Formula & Space group & System & Method & Remark & Result & measured \\
\hline
orthorhombic TaIrSi$_{2}$ & Pmn2$_{1}$, orthorhombic & - & GGA-PBE & - & longest distance from Si to its first shell of neighbours 2.787 Å & - \\
orthorhombic GaBN$_{2}$ & Pmm2, orthorhombic & - & rev-vdW-DF2 & doubtful & hole mass (harmonic mean over directions) 0.720 m_e & - \\
tetragonal Ti$_{2}$CN & P4/mmm, tetragonal & +1% isotropic strain within the (001) plane & MACE-MPA-0 (machine-learned potential) & - & energy relative to the unstrained cell 4.187 meV/atom; mean in-plane stress, positive in tension 6.653 GPa & - \\
orthorhombic GeSiO$_{4}$ & C222$_{1}$, orthorhombic & biaxially strained by +3% in the (001) plane, cell otherwise fixed & revPBE+D3 & - & energy relative to the unstrained cell 5.812 meV/atom; mean in-plane stress, positive in tension 2.209 GPa & - \\
cubic BaLaFeTiO$_{6}$ & F$\bar{4}$3m, cubic & - & r²SCAN & - & largest spin moment on one atom 4.092 μB & - \\
ZnGeO3 & Cm & - & GGA-PBE & doubtful & density of states within about 0.2 eV of the Fermi level 0.029 states/eV per atom & - \\
α-lead(II) fluoride & Pnma, orthorhombic & +3.6% isotropic strain within the (001) plane & GGA-PBEsol & - & mean electron mass 0.81 electron masses & - \\
B2NAs & P-6m2 & - & HSE06@PBE & - & theoretical band gap 0.60 eV & - \\
tetragonal AlPb$_{2}$NbO$_{6}$ & I4mm, tetragonal & Amm2 ordering, 100% unlike pairs & SevenNet-0+D3(BJ) (machine-learned potential) & - & highest zone-centre vibration of the computed cell 803.5 cm⁻¹; energy relative to the Pmm2 order -13.21 meV/atom & - \\
cuprite-type silver(I) oxide & Pn$\bar{3}$m, cubic & - & MACE-MPA-0 (machine-learned potential) & - & bulk modulus 61 GPa & - \\
TaNb3 & Fm-3m & - & PET-OMat-S (machine-learned potential) & - & bulk modulus 172 GPa & - \\
rhombohedral TiHfCN & R$\bar{3}$m, rhombohedral & - & r²SCAN & - & volume 11.0 Å³ per atom & - \\
delafossite silver indium oxide & - & - & PET-OMat-S+D3(BJ) (machine-learned potential) & without LO-TO splitting & top optical phonon 583 cm⁻¹ & highest zone-centre phonon = 614 cm⁻¹ (3-layer polytype, powder, Raman) \\
rhombohedral NaMn$_{2}$O$_{3}$ & R$\bar{3}$m, rhombohedral & - & r²SCAN & - & net moment 1.30 μB per atom & - \\
orthorhombic TaNbN$_{2}$ & Imm2, orthorhombic & - & GGA-PBE & without LO-TO splitting & top optical phonon 580 cm⁻¹ & - \\
monoclinic Gd2O3 & C2/m & - & GGA-PBEsol & - & largest spin moment on one atom 6.782 μB & - \\
tetragonal GdInOSe$_{2}$ & P4/nmm, tetragonal & - & PBE+U & - & net moment 0.00 μB per atom & - \\
cubic Laves phase LuAl2 & Fd-3m & - & GGA-PBEsol & - & volume 18.9 Å³ per atom & - \\
CdMn4S5 & R-3m & -0.75% biaxial strain in the (0001) plane & GGA-PBEsol & doubtful & energy relative to the unstrained cell 0.777 meV/atom & - \\
cubic Li$_{2}$CdPb & Fm$\bar{3}$m, cubic & - & GGA-PBEsol & - & volume 19.1 Å³ per atom & volume = 18.71 Å³/atom (diffraction) \\
NiAs-type manganese telluride & - & -3% isotropic strain within the (0001) plane & GGA-PBE & doubtful & volume 23.0 Å³ per atom & unstrained MnTe (P63/mmc): volume = 26.62 Å³/atom (diffraction) \\
cubic K$_{6}$NI$_{3}$ & Fm$\bar{3}$m, cubic & - & PET-MAD-S 1.6 (machine-learned potential) & - & volume 43.3 Å³ per atom & - \\
Pb2SSe & - & sheet, -2% uniaxial strain in its plane, at right angles to a shortest lattice vector & PET-OMat-S (machine-learned potential) & - & energy relative to the unstrained cell 1.331 meV/atom; uniaxial stress, positive in tension -0.456 N/m & - \\
tetragonal Mn$_{6}$CuAlC$_{2}$ & P4/mmm, tetragonal & - & GGA-PBEsol & - & bulk modulus 201 GPa & - \\
hexagonal HfWN$_{2}$ & P$\bar{6}$, hexagonal & - & r²SCAN & - & volume 11.5 Å³ per atom & - \\
monoclinic K$_{2}$MgFeF$_{6}$ & C2/m, monoclinic & - & r²SCAN+rVV10 & - & net moment 0.40 μB per atom & - \\
trigonal HfSnS$_{2}$Se$_{2}$ & P3m1, trigonal & - & LDA & - & theoretical band gap 0.36 eV & - \\
trigonal TaW$_{2}$Mo$_{2}$C$_{5}$ & P3m1, trigonal & P3m1 ordering, 17% unlike pairs & r²SCAN & - & volume 10.6 Å³ per atom & - \\
trigonal Sc$_{2}$CS & P3m1, trigonal & - & GGA-PBEsol & doubtful; without LO-TO splitting & top optical phonon 655 cm⁻¹ & - \\
luzonite-type Ga$_{3}$InN$_{4}$ & - & - & WC & - & volume 12.4 Å³ per atom & - \\
tetragonal Y$_{6}$PbSn & P4/mmm, tetragonal & - & LDA & - & density of states within about 0.2 eV of the Fermi level 1.351 states/eV per atom & - \\
tetragonal Fe$_{2}$PtPd & I4/mmm, tetragonal & - & EAM (force field) & - & bulk modulus 188 GPa & - \\